Calculated properties

Cr3Si-type Nb$_3$Rh by DFT-PBE => cell volume per atom 17.2 A^3/atom [experiment: volume 16.73 Å³/atom (diffraction)]
Hg2PbSe2Te [Immm] by WC => cell volume per atom 26.4 A^3/atom